Crystal	System	measured	Method	a [Å]	Unit cell dimension b [Å]	c lattice constant [Å]	Mass per unit volume [g/cm^3]	⟨dNN⟩ [Å]	Smallest first-neighbour distance of carbon [Å]
alpha-tetrafluoromethane	at a pressure of 1 GPa	CF4 (C2/c): a = 8.435, b = 4.32, c = 8.48 Å (diffraction, on the paper's own axes)	HSE06+D3	8.276	4.133	8.033	2.431	1.325	1.324